Simulation summary

According to PBEsol+D3(BJ), the (11-20) face of lithium azide (LiN3) in R-3m (9.7 Å film) has an ionization energy of 5.95 eV.
At the r²SCAN level, Ni_Cu in tetragonal copper chromite in I41/amd (1 in 4) (remark: doubtful: the run may have ended in a false, metastable or unconverged electronic or spin state) shows a net μ_spin per cell of 23.14 μB.
At the r²SCAN level, Gd6MoO12 (gadolinium molybdenum oxide) in R-3 (remark: doubtful: it includes the strain energy of another functional's geometry) shows a ΔE_f of -3.50 eV/atom.
At the r²SCAN level, HgZnSe2 in Pmn21 shows a K_0 of 56 GPa.
According to GAM, V_Sc (q = 0) (10-fold site) in Sc2CoSi2 (scandium cobalt silicide) in C2/m (30-atom cell) has a near-Fermi-level density of states (DOS, window half-width ≈ 0.4 eV) of 0.704 states/eV per atom.
At the HSE level, Al_Cu (site 1 of 2) in Cu3AsS4 in I-42m (1 in 12) shows a near-Fermi-level density of states (DOS, window half-width ≈ 0.4 eV) of 0.107 states/eV per atom.
At the HSE level, Ca_i (q = 0) in ordered Sr0.5Ca0.5O in P4/mmm (32-atom cell, from the pure elements) (remark: doubtful: it includes the strain energy of another functional's geometry) shows a formation energy E_f of 6.72 eV.
At the GGA-PBEsol level, a neutral O vacancy (next to 2 In and 1 Sb) in MoIn2SbO8 in Cmmm (24-atom cell) (remark: not the ground state; doubtful: the moment doesn't fit the electron count, so bands are partly filled on this k-mesh) shows a net μ_spin per cell of 1.437 μB and a maximum local spin moment of 0.370 μB.
According to r²SCAN, a (100) film of Pd8CuIn2 intermetallic (about 13 Å thick (on the ordered crystal's own axes), with Sn for the outermost In) (remark: doubtful) has a near-Fermi-level density of states (DOS, window half-width ≈ 0.2 eV) of 0.478 states/eV per atom.
At the GAM level, HgAg2GeSe2Te2(110) in Fmm2 (9.2 Å film) shows a CBM depth below vacuum of 4.12 eV.
At the HSE level, Ca3Mg2Al intermetallic in P4/mmm shows a theoretical energy band gap of 0.00 eV.
According to r²SCAN, SrCuMnTe3 in P21/m has a net spin moment of 0.69 μB per atom.
According to HSE, Al5Ge in Cmmm has a near-Fermi-level density of states (DOS, window half-width ≈ 0.4 eV) of 0.357 states/eV per atom.
According to GGA-PBEsol, the (100) face of CaRuCoSi2 (calcium ruthenium cobalt silicide) in I-4m2 (8.0 Å film) has a theoretical energy band gap of 0.00 eV.
According to HSE, V_Sc (q = 0) in ScRuGa5 intermetallic in P4/mmm (28-atom cell) has a near-Fermi-level density of states (DOS, window half-width ≈ 0.4 eV) of 0.336 states/eV per atom.
According to HSE, the (10-10) face of PdTl2F6 (palladium thallium fluoride) in P-3m1 (10.2 Å film) has a theoretical energy band gap of 3.71 eV.
At the HISS level, ZrTaNi4Si4 (zirconium tantalum nickel silicide) in Cmmm shows a mean atomic volume of 12.9 A^3/atom.
At the HSE level, Sc4AsPSb2 in P4/mmm shows a near-Fermi-level density of states (DOS, window half-width ≈ 0.4 eV) of 0.101 states/eV per atom and an energy relative to the composition-weighted average of Sc2AsSb and Sc2PSb in their P4/mmm forms of 2.063 meV/atom.
According to GGA-PBEsol, La2YSb2 in P4/mbm has a near-Fermi-level density of states (DOS, window half-width ≈ 0.2 eV) of 1.107 states/eV per atom, a G_H of 35.21 GPa, a polycrystalline Young's modulus (Hill) of 88.92 GPa, a second-order elastic constant C11 of 98.82 GPa, a second-order elastic constant C12 of 38.90 GPa and a second-order elastic constant C13 of 46.56 GPa.
According to PET-OMAD-S (machine-learned potential), In2GeS(110) in I-42d (4.2 Å film) has a γ_surf of 0.42 J/m2.
According to r²SCAN, Bi_Si in δ-Al3FeSi2 in Pbcn (1 in 8) has a near-Fermi-level density of states (DOS, window half-width ≈ 0.4 eV) of 0.231 states/eV per atom.
At the PET-OMAD-S+D3(BJ) (machine-learned potential) level, ordered Mg0.5Zn0.5S(010) in Pmc21 (13.5 Å film) shows a γ_surf of 0.82 J/m2.
At the CAM-B3LYP level, chalcopyrite zinc tin arsenide in I-42d shows a theoretical largest gap near E_F of 2.809 eV and a theoretical HOMO-LUMO gap of 2.809 eV. Experiment gives it a band gap of 0.7 eV (polycrystal, thermal gap from Arrhenius slope of high-temperature conductivity).
According to SevenNet-l3i5 (machine-learned potential), the (110) face of Y5Bi4Se (yttrium bismuth selenide) in I4/m (6.9 Å film) has a γ_surf of 0.69 J/m2.
According to r²SCAN, La3Cu2Zn in P4/mmm has a mean atomic volume of 25.0 A^3/atom.
According to OFR2, vacancy-ordered double perovskite rubidium hexachlorostannate has a ΔE_f of -1.65 eV/atom. Experimentally, it has a formation enthalpy of -1529 kJ/mol (single crystal, 298 K).
At the MACE-MPA-0 (machine-learned potential) level, NbCoSi (niobium cobalt silicide) in P4/nmm shows a G_H of 103.7 GPa, a polycrystalline Young's modulus (Hill) of 264.8 GPa, a second-order elastic constant C11 of 308.7 GPa, a second-order elastic constant C12 of 143.0 GPa, a second-order elastic constant C13 of 150.1 GPa and a second-order elastic constant C33 of 278.0 GPa.
At the GGA-PBEsol level, Co6Hf3B3Si2Ge in Fmm2 (remark: doubtful: it relaxed to a cell whose proportions differ from the given one's by over 8%) shows a near-Fermi-level density of states (DOS, window half-width ≈ 0.4 eV) of 0.516 states/eV per atom and an energy relative to the composition-weighted average of HfCo2BSi and HfCo2BGe in their I4mm forms of 2.552 meV/atom.
According to PBEsol+SOC, NpPd2Ge2 in I4/mmm has a net spin moment of 0.68 μB per atom.
At the r²SCAN+rVV10 level, Ni_Ga in ordered In0.6Ga0.4P0.4Sb0.6 in C2 (1 in 6) shows a substitution energy of 1.54 eV.
According to HSE, a (110) film of HfZr2Ag (about 9 Å thick) has a theoretical energy band gap of 0.00 eV.
According to AM05, CoPt3Ni2Si6 (cobalt platinum nickel silicide) in P4mm has a near-Fermi-level density of states (DOS, window half-width ≈ 0.4 eV) of 0.278 states/eV per atom.